Cu2NI in C2
functional: revPBE+D3(BJ)
D(E) averaged from about 0.2 eV below to about 0.2 eV above E$_F$: 0.684 states/eV per atom
average v$_F$: 3.290 10⁵ m/s

ZrSiO4 in I41/amd, -4.5% uniaxial strain along [110], other dimensions held
functional: DFT-PBE
ΔE vs. the undeformed cell: 21.03 meV atom⁻¹
σ (uniaxial, tension positive): -13.39 GPa

Co$_2$NiAl in P-6m2
functional: EAM (force field)
remark: doubtful: it relaxed to a cell whose proportions differ from the given one's by over 8%
K$_0$: 120 GPa

Zr2Se3Te in Cm, -1% biaxial strain in the (100) plane
functional: r²SCAN+D3(BJ)
atomic volume: 26.7 Å^3/atom

Sb$_2$S$_3$, nanosheet, +4.8% uniaxial strain along a shortest lattice vector
functional: HSE06@PBE
electron affinity: 5.23 eV

Zr$_2$CoCu in Pm, +0.75% uniaxial strain along [001]
functional: DFT-PBEsol
D(E) averaged from about 0.2 eV below to about 0.2 eV above E$_F$: 0.910 states/eV per atom
average v$_F$: 2.270 10⁵ m/s

willemite-II Si$_3$N$_4$ in I-43d, +2% biaxial strain in the (001) plane
functional: DFT-PBEsol
conduction-band effective mass: 0.55 m_e
experimental value: Si3N4 (amorphous): electron mass = 0.5 m_e (film, approximate value)

Al4Se3S in Cm, on the lattice of Ga4Se3S
functional: r²SCAN+D3(BJ)
reciprocal of the direction-averaged inverse hole effective mass: 0.492 m_e

PbSn4Se5 in I4/mmm, -1.2% biaxial strain in the (001) plane
functional: DFT-PBEsol
ΔE vs. the undeformed cell: 3.930 meV atom⁻¹
average in-plane normal stress (+ tensile, − compressive): -1.984 GPa

body-centered cubic Mo, +1.5% biaxial strain in the (001) plane
functional: DFT-PBE
D(E) averaged from about 0.2 eV below to about 0.2 eV above E$_F$: 0.636 states/eV per atom
average v$_F$: 7.654 10⁵ m/s
ΔE vs. the undeformed cell: 11.24 meV atom⁻¹
average in-plane normal stress (+ tensile, − compressive): 7.444 GPa

Hf4ZrC5 in I4/mmm, -0.75% biaxial strain in the (001) plane
functional: DFT-PBE
D(E) averaged from about 0.2 eV below to about 0.2 eV above E$_F$: 0.136 states/eV per atom
ΔE vs. the undeformed cell: 2.656 meV atom⁻¹
average in-plane normal stress (+ tensile, − compressive): -4.400 GPa

PtTe in R-3m, +0.5% biaxial strain in the (0001) plane
functional: vdW-DF-cx
atomic volume: 23.1 Å^3/atom
experimental value: unstrained PtTe (R-3m): volume = 22.65 Å³/atom (diffraction)

AgCuGeTe$_3$ in Cm
functional: SevenNet-l3i5 (machine-learned potential)
formation enthalpy: -0.10 eV atom⁻¹

Ag4VO4 in I-4
functional: DFT (LDA)
atomic volume: 13.9 Å^3/atom

In3GaAs4 in Amm2, at 6 GPa
functional: DFT-PBE
atomic volume: 25.6 Å^3/atom

Zn$_3$Sb$_2$P$_4$ in P-43m
functional: DFT-r2SCAN
remark: doubtful
D(E) averaged from about 0.2 eV below to about 0.2 eV above E$_F$: 0.173 states/eV per atom